Simulation summary

Crystal  Space group  System  Method  Remark  Result  measured
beta′-AgZn  Pm-3m  -  PBEsol  -  cell volume per atom 15 A^3/atom  volume 15.72 Å³/atom (diffraction)
L10 NiCu  P4/mmm, #123  -  PBEsol  -  ⟨v_F⟩ 2.835 10⁵ m/s  -
IrFe7O12  C2/m, #12  -  PBE+U  -  magnetic moment 1.6 μB/atom  -
Sc2Y2AlN5  C2/m, #12  -  r2SCAN  -  mean distance d_avg of the 6 nearest atoms from the Y site 2.370 Å  -
Cr2Si  P-3m1, #164  biaxially strained by -2.4% in the (11-20) plane, cell otherwise fixed  PET-OMat-S (machine-learned potential)  -  energy relative to the unstrained structure 16.46 meV per atom; direction-averaged in-plane stress σ_ip (positive for tension) -10.15 GPa  -
AgCuCoSn  F-43m  -  r2SCAN  -  magnetic moment 0.4 μB/atom  -
Ti2ZrC3  P-3m1  -  PET-MAD-S 1.6 (machine-learned potential)  -  cell volume per atom 11 A^3/atom  -
TiNbAlC  P-3m1, #164  P-3m1 atomic arrangement with 0% mixed pairs  r2SCAN  -  DOS near E_F (about ±0.4 eV) 0.327 states/eV per atom  -
Cs2HgBiCl6  P4/mmm, #123  -  PW91  -  calculated band gap E_g 0.0 eV  -
ReMoS2Se2  P3m1  -  LDA  -  formation energy -0.6 eV per atom  -
GaAlPSb  Pmm2, #25  -  PET-MAD-S 1.6 (machine-learned potential)  -  lowest q = 0 optical phonon frequency ν_opt (minus sign if imaginary) 80.10 cm⁻¹  -
cubic SRO  -  -  LDA  -  magnetic moment 0.2 μB/atom  SrRuO3 (orthorhombic perovskite, Pnma): saturation moment per atom 0.32 μB (single crystal, magnetization)
4H-SiC  P63mc  at 5 GPa  PBE  -  lowest q = 0 optical phonon frequency ν_opt (minus sign if imaginary) 190.9 cm⁻¹; mean clamped-ion dielectric constant 7.068  SiC (4-layer polytype, P63mc) at ambient pressure: electronic permittivity 6.78 (along c, fit to measured refractive indices)
chromium antimonide (CrSb)  Cmcm, #63  -  LDA  -  magnetic moment 1.3 μB/atom  -
GaIn4P4As  R3m, #160  -  SCAN  -  direction-averaged hole mass m_h (harmonic mean) 0.139 m0  -
Hg5Se2Te3  Cm, #8  -  PW91  doubtful: it includes the strain energy of another functional's geometry  formation energy -0.2 eV per atom  -
GaPbTe  R-3m, #166  biaxially strained by -1.5% in the (0001) plane, cell otherwise fixed  r2SCAN+rVV10  -  DOS near E_F (about ±0.2 eV) 0.462 states/eV per atom; energy relative to the unstrained structure 3.394 meV per atom; direction-averaged in-plane stress σ_ip (positive for tension) -1.242 GPa  -
HfZrSiO6  P3m1  -  CHGNet 0.3.0 (machine-learned potential)  -  cell volume per atom 10 A^3/atom  -
Cs2NaSbCl6  P4/mmm, #123  P4/mmm atomic arrangement with 33% mixed pairs  PET-MAD-S 1.6 (machine-learned potential)  -  cell volume per atom 32 A^3/atom  -
Co2AlCu  P-6m2, #187  -  MACE-MPA-0 (machine-learned potential)  without LO-TO splitting  highest-frequency Γ mode without LO–TO splitting 310 cm⁻¹  -
AgScS2  R3m, #160  -  PBEsol  -  formation energy -1.3 eV per atom  -
Nb3MoO6  R3  +1% biaxial strain in the (0001) plane  LDA  -  DOS near E_F (about ±0.2 eV) 0.690 states/eV per atom  -
Mg2HgZnO4  P4mm, #99  -  PBEsol  doubtful  DOS near E_F (about ±0.2 eV) 0.047 states/eV per atom  -
FeZn3C4  Immm, #71  -  LAK  -  cell volume per atom 10 A^3/atom  -
EuPtAlGe2  Imm2, #44  -  MACE-MPA-0 (machine-learned potential)  -  formation energy -0.8 eV per atom  -
ZrTi4N5  I4/m, #87  uniaxially strained by -4.5% along [100]  PBEsol  -  calculated band gap E_g 0.0 eV  -
hcp silver  P6_3/mmc, #194  -  LDA  -  lowest q = 0 optical phonon frequency ν_opt (minus sign if imaginary) 74.37 cm⁻¹  -
ReO3-type tungsten trioxide  -  biaxially strained by +1.6% in the (110) plane, cell otherwise fixed  GW (G0W0@PBE)  -  calculated direct gap E_g,dir 2.170 eV  unstrained WO3 (P21/c): smallest direct gap 3.5 eV (direct optical gap, photoelectrochemical)
AgBiPCl  -  two-dimensional (2D) nanosheet, isotropic in-plane strain of +1%  rSCAN  doubtful  ionization energy 4.2 eV  -
Li4NaF5  I4/mmm, #139  +1.12% [001]/[100] shear strain  PBE+D4  -  calculated direct gap E_g,dir 7.971 eV  -
Li3AuBr4  I4/mmm, #139  -  PET-MAD-S 1.6 (machine-learned potential)  without LO-TO splitting  highest-frequency Γ mode without LO–TO splitting 217 cm⁻¹  -
Ta2CSi  Pmc2_1, #26  -  PBEsol  -  cell volume per atom 14 A^3/atom  -